Calculated properties

* BiSrO2Br [Cmcm, #63]: HSE06 theoretical minimum direct band gap 4.582 eV
* CuAl2 [I4/mmm, #139], +2% [100] uniaxial strain: PBEsol (remark: doubtful) E_strain 2.273 meV atom⁻¹
* Sn4Cu3Au [C2/m, #12], under biaxial strain of +0.8% in the (001) plane: PBEsol DOS near E_F (about ±0.2 eV) 0.322 states/eV per atom, E_strain 1.208 meV atom⁻¹, average in-plane stress (tensile positive) 1.194 GPa
* Co6NbTa [P4/mmm, #123], uniaxial ε_[001] = +4.5%, ε_⊥ = 0: PBEsol mean nearest-neighbour (NN) spacing 2.535 angstrom, minimum first-shell coordination distance d_min of Nb 2.535 angstrom, maximum first-shell bond length around niobium 2.592 angstrom
* Al2TlKCl8 [Cmmm, #65]: RPBE formation energy per atom -1.38 eV/atom
* fcc Pt: PBEsol single-crystal elastic constant C44 87.40 GPa, polycrystalline Poisson's ratio ν (Hill average) 0.385, polycrystalline P-wave velocity 4.264 km/s, transverse elastic wave velocity in the polycrystal 1.842 km/s, Debye temperature from elastic wave velocities 250.9 K [observed: C44 = 77 GPa (fcc), Poisson's ratio = 0.39 (298 K, annealed), longitudinal speed of sound = 3900 m/s (298 K), transverse speed of sound = 1.67 km/s (298 K), Debye temperature = 230 K (moderate-temperature value)]
* SnGePb14 [P-42m]: r2SCAN+rVV10+SOC (remark: doubtful: it includes the strain energy of another functional's geometry) formation energy per atom 0.20 eV/atom
* Cd2MnNb2O8 [C2/c]: PBE+U net magnetization 0.00 Bohr magnetons per atom
* NbTaCN [Pm, #6]: PW91 atomic volume 11.3 Å^3/atom
* Mg3Zn3TeS2Se3 [P31m]: PET-OMat-S (machine-learned potential) formation energy per atom -0.95 eV/atom
* SnGeSi2O8 [Imm2, #44], +0.5% [010] uniaxial strain: rSCAN CBM effective mass 0.33 m_0
* MoNaK2F6 [Fm-3m, #225]: rSCAN net magnetization 0.30 Bohr magnetons per atom
* Nb5C2N3 [Immm], -1.2% biaxial strain in the (001) plane: PBE atomic volume 10.9 Å^3/atom
* Hg3Mg5S4Se4 [R3m, #160]: PBE atomic volume 26.4 Å^3/atom
* Ag2InGaS4 [I-4], -2.4% uniaxial strain along [001]: PBE atomic volume 23.5 Å^3/atom
* In2Sc5N7 [C2/m, #12]: PBEsol CBM effective mass 0.38 m_0
* Sn2LaKO6 [I-42m, #121]: PBEsol theoretical minimum direct band gap 1.792 eV
* CrCoS2Cl2, free-standing 2D crystal: optB88-vdW formation energy per atom -0.85 eV/atom
* PdIrGe [P4/nmm, #129]: WC DOS near E_F (about ±0.2 eV) 0.677 states/eV per atom
* NbFeAgO4 [P4122, #91]: r2SCAN net magnetization 0.00 Bohr magnetons per atom
* tetragonal Mo2N, +0.75% [100] uniaxial strain: MACE-MPA-0 (machine-learned potential) E_strain 0.971 meV atom⁻¹, uniaxial stress σ (positive in tension) 3.358 GPa
* CSi9 [Imm2, #44]: PET-OMAD-S (machine-learned potential) (remark: without LO-TO splitting) highest-frequency Γ mode without LO–TO splitting 719 cm-1
* AlGaN2 [P3m1, #156]: r2SCAN static dielectric constant ε_0 8.9
* GaIn3O6 [R32, #155]: PBE atomic volume 12.4 Å^3/atom
* Cu2NiCo [P4mm, #99]: SevenNet-l3i5 (machine-learned potential) lowest zone-center optical phonon frequency (negative if imaginary) 127.2 cm-1
* In6P3As2Sb [P3m1]: PBE0 theoretical VBM–CBM gap 0.41 eV
* Te-I: SevenNet-0+D3(BJ) (machine-learned potential) (remark: doubtful: this method may have relaxed the cell to another structure than the given one) atomic volume 31.0 Å^3/atom [observed: volume = 33.94 Å³/atom (diffraction)]
* L11 CuNi: PBEsol formation energy per atom 0.01 eV/atom
* 2H-NiAgO2 [P63/mmc, #194]: PBEsol DOS near E_F (about ±0.2 eV) 0.609 states/eV per atom, spin polarisation near the Fermi level 54.87 %, highest spin moment of any atom 0.508 μ_B [observed: NiAgO2 (2H delafossite, charge-ordered tripled cell, P6322): ordered moment = 1.552 μB (for Ni, 4 K, neutron powder diffraction)]
* Al8Cu4Th [I4/mmm, #139]: PBEsol single-crystal elastic constant C33 178.1 GPa, single-crystal elastic constant C44 54.04 GPa, polycrystalline Poisson's ratio ν (Hill average) 0.288, polycrystalline P-wave velocity 5.639 km/s, transverse elastic wave velocity in the polycrystal 3.076 km/s, Debye temperature from elastic wave velocities 411.2 K
* NbZrN2 [P-6m2, #187], under biaxial strain of -1% in the (0001) plane: optB88-vdW atomic volume 11.3 Å^3/atom
* ScInO3 [R-3c, #167]: PBEsol lowest zone-center optical phonon frequency (negative if imaginary) -155.2 cm-1